Simulation summary

| formula | space group | case | method | remark | result | experiment |
|---|---|---|---|---|---|---|
| CaLa3Sn2 | P-3m1 | - | GGA-PBE | - | average volume per atom 32.1 A^3/atom | - |
| Pt2Mo-type VNi2 | Immm | - | GGA-PBEsol | - | average volume per atom 11.0 A^3/atom | volume 11.57 Å³/atom (diffraction) |
| ordered Ge0.4Si0.6 (001) | C2/m | 10.7-Å-thick slab passivated with hydrogen | HSE06@PBE | - | calculated band gap 1.90 eV | - |
| Zr4N4Cl3Br | - | neutral Br-on-Cl antisite (site 2 of 2) in a sheet, simulation box of 36 atoms | GGA-PBEsol | doubtful | VBM depth below vacuum 6.50 eV | - |
| A15 Ti3Ir | Pm-3n | - | GGA-PBEsol | - | N(E) within ~0.4 eV of EF 1.272 states/eV per atom | - |
| Ag2TaNbO6 | R-3 | neutral Nb-on-Ta antisite, 40-atom supercell, referenced to the pure elements | GGA-PBEsol | - | E_form 0.60 eV | - |
| PdNi4 | C2/m | (001) surface, 10.6 Å film | r2SCAN meta-GGA | - | work function 4.43 eV | - |
| FeSbAs | Pmn21 | (100) surface, 7.6 Å film | PBEsol+U | doubtful | work function 4.29 eV | - |
| TiPtSi | Pnma | neutral Si-on-Ti antisite, simulation box of 24 atoms | r2SCAN meta-GGA | - | mean outward NN displacement Δr around the defect 0.011 Å; largest displacement magnitude among host-lattice atoms 0.213 Å | - |
| MnFeCo3Ni3 | P4mm | - | DFT-LDA | - | N(E) within ~0.4 eV of EF 1.372 states/eV per atom; spin polarisation of the electronic states near the Fermi level -9.69 %; highest spin moment of any atom 2.603 Bohr magnetons | - |
| MnNi2TiO6 | R3 | - | GGA-PBEsol | - | a 4.905 Å; c 13.51 Å | - |
| TaNbN2 | P-3m1 | (10-10) surface, 5.0 Å film | WC | - | N(E) within ~0.2 eV of EF 0.623 states/eV per atom | - |
| Sb2Te3 | Immm | Te-site Bi (site 2 of 4), 16.7% Bi substitution | GGA-PBEsol | - | a 4.340 Å; b-axis length 6.288 Å; avg. dopant–NN distance (6 neighbors) 3.142 Å; ΔV_atom/V_atom 0.914 % | - |
| baddeleyite-type HfO2 (010) | - | 10.4 Å thick | r2SCAN meta-GGA | - | electron affinity (EA) 1.49 eV | HfO2 (phase not stated): electron affinity 2.5 eV |
| InGa2Al2P5 | Cm | - | WC | - | CBM effective mass 0.35 m₀ | - |
| ordered Sc0.5Ga0.5N (11-20) | P3m1 | 6.7 Å thick | GGA-PBE | - | VBM depth below vacuum 4.51 eV | - |